Calculated properties

| crystal | space group | case | observed | method | volume [Å³/atom] |
|---|---|---|---|---|---|
| Zn₂PCl | P3m1 | under biaxial strain of +3% in the (0001) plane | - | r2SCAN+D3(BJ) | 22.7 |
| Ag | - | - | volume 17.06 Å³/atom (diffraction) | SCC-DFTB (tight binding) | 19.3 |
| Hf2ZrGeO8 | Cm | - | - | SevenNet-0 (machine-learned potential) | 14.1 |
| CsRbSnF₆ | P3̄m1 | P3̄m1-ordered, unlike-pair fraction 100% | - | DFT (LDA) | 16.6 |
| Pb₄SSe₃ | R3̄m | - | - | GFN1-xTB (tight binding) | 25.2 |
| Cd₂Zn₃O₅ | Immm | under 4 GPa | - | DFT (PBE) | 11.8 |
| FeCoPtNi | Pmmm | - | - | EAM (force field) | 11.7 |
| HfTiN2 | P4/mmm | +0.8% uniaxial strain along [110] | - | DFT (PBE) | 10.7 |